## La₂InTe (space group Cmcm)
the Boltzmann equation for a metal (on r²SCAN's electron-phonon coupling, with PBEsol's spin-orbit correction) results
electron λ_mfp (300 K, r2SCAN, any SOC correction applied): 5.3 nm
intrinsic (phonon-limited) resistivity ρe-ph at T = 300 K (r²SCAN plus SOC correction, if any): 70.67 μΩ·cm
r2SCAN square-wire resistivity ρ (w = 8 nm, T = 300 K, any SOC correction included): 65.8 μΩ·cm
electron Drude lifetime τD at T = 300 K from r2SCAN, with spin–orbit correction if any: 12.5 fs
resistivity anisotropy ρ_max/ρ_min: 2.26
ρph(300 K) along the most conductive axis: 45.88 μΩ·cm

## Co₃Ge (space group P6₃/mmc)
r²SCAN results
formation energy: 0.06 eV atom⁻¹

## Li2Ga2SiS6 (space group Fdd2)
r²SCAN results
r2SCAN high-frequency relative permittivity: 4.59

## (010) Cu₄TeS₃ surface (space group Pmn2₁)
r²SCAN results
electron work function: 5.72 eV

## Ti6Re5Sn (space group Immm)
r²SCAN results
K0: 213 GPa

## CaCdSi₂P₄ (space group I-4)
HSE06 results
calculated min. direct gap: 1.58 eV
calculated band gap with SOC: 1.58 eV

## NiAs₂O₆ (space group P-31m)
Boltzmann equation in the hybrid HSE06 results
remark: without scattering by spins
κL,max/κL,min at 300 K (HSE06, BTE): 1.92
smallest eigenvalue of κ_lat (HSE06, phonon BTE, T = 300 K): 13.17 W m⁻¹ K⁻¹
average lattice thermal conductivity at 300 K (HSE06): 21.26 W m⁻¹ K⁻¹

## Pb₂MgWO₆ (space group Fm-3m)
r²SCAN results
volume: 12.7 Å3/atom
measured: Pb2MgWO6 (Pnma): volume 12.88 Å³/atom (diffraction)

## CaMg2Bi2 (space group P-3m1)
AMSET without the carriers' screening of phonons (r²SCAN's bands fitted to HSE06's, with spin-orbit coupling) results
relative contribution of polar optical phonons to hole scattering in the pure crystal at 600 K: 97 %
p-type power factor anisotropy at 600 K (AMSET, best-axis peak over worst-axis value at the same doping): 1.2
maximum p-type power factor along the best axis at 600 K from AMSET: 14.3 μW/(cm K²)
electrical conductivity σ computed with AMSET for 10¹⁹ cm⁻³ hole doping at 600 K: 90 S/cm
hole drift mobility μ computed using AMSET at a carrier density of 10¹⁹ cm⁻³ and 600 K: 56 cm² V⁻¹ s⁻¹

## Ca₆SnO₈ (space group Fm-3m)
r²SCANh results
formation energy: -2.98 eV atom⁻¹

## Ta5W3 (space group P4/mmm), (103) surface
r²SCAN+rVV10 results
surface energy σ: 3.41 J/m^2

## Ba2Ta2O7 (space group Cmcm)
Boltzmann equation in the hybrid HSE06 results
relative weight of the Wigner coherence term in κ_lat at 300 K (BTE with the HSE06 hybrid functional): 15.23 %
mode-averaged relative phonon linewidth ⟨Γ/ω⟩ (HSE06 + BTE, 300 K): 3.13 %
average lattice thermal conductivity at 300 K (HSE06): 3.37 W m⁻¹ K⁻¹

## ScTcSn₄ (space group I4/mcm)
r²SCAN, from the optical spectrum results
intraband plasma frequency: 2.53 eV

## (010) Li₅TaO₅ surface (space group C2/m)
r²SCAN results
surface energy σ: 0.72 J/m^2

## (001) CuPdSbS₃ surface (space group P2₁2₁2₁)
r²SCAN results
surface energy σ: 0.29 J/m^2

## ScHf₂C₃ (space group P-3m1)
r²SCAN results
formation energy: -0.85 eV atom⁻¹

## TbOsB₂ (space group Pnma)
r²SCAN results
remark: 4f moments left out
net magnetization: 0.00 Bohr magnetons per atom

## LiSbF₆ (space group R-3)
HSE06 results
remark: or more
smallest HSE06-calculated vertical energy difference between the electron band and the next band near the CB edge: 3 eV
minimum direct CB1–CB2 splitting near the CBM (HSE06, up to 5 eV): 5.00 eV

## ZrNb₂W (space group Fm-3m)
r²SCAN results
spin polarization P of the electric current (P < 0 for minority spin): 0.00 %
ħω_p (minimum over directions): 7.70 eV
maximum plasma frequency over all directions: 7.70 eV
ρλ product: 4.9 10⁻¹⁶ Ω m²
ρλ along the best axis: 4.9 10⁻¹⁶ Ω m²
ρλ along the worst axis: 4.9 10⁻¹⁶ Ω m²

## hexagonal InGaO3 (space group P63/mmc)
HSE06 results
calculated min. direct gap: 3.58 eV
measured: InGaO3 (β-Ga2O3 type, C2/m): band gap 3.3 eV (approximate)

## RuAuBe2 (space group Fm-3m)
r²SCAN+rVV10 results
volume: 11.2 Å3/atom

## Cd2SnSiAs4 (space group I-4)
r²SCAN's bands fitted to HSE06's (with spin-orbit coupling) results
electronic band gap used (HSE06 hybrid functional, spin-orbit effects included): 0.89 eV

## Mg₃₀CrVO₃₂ (space group P4/mmm)
r²SCAN+U results
remark: the magnetic order is undecided
net magnetization: 0.02 Bohr magnetons per atom

## PtTeO₄ (space group C2/c)
HSE06 results
highest principal lattice thermal conductivity at 300 K from the Peierls–Boltzmann equation with the HSE06 hybrid functional: 11.17 W m⁻¹ K⁻¹